DFT results

Formula & Symmetry & Method & Remark & Volume [Å³ per atom] & expt. \\
\hline
B1 LiCl & - & r²SCAN & doubtful & 16 & volume = 17.00 Å³/atom (diffraction) \\
cubic SrTiO$_3$ & Pm$\bar{3}$m & PET-MAD-S 1.6 (machine-learned potential) & - & 12 & volume = 11.91 Å³/atom (diffraction) \\